First-principles data

1. 1T-TaS2, selenium dopant on a tantalum site, 1 in 9: r2SCAN+D3(BJ) substitution energy 4.52 eV
2. Ca2V2O7 [C2/m, monoclinic]: r2SCAN+D3(BJ)-ATM computed band gap 3.61 eV; vs lab value: Ca2V2O7 (P-1): band gap = 2.67 eV (powder, UV-visible absorption edge)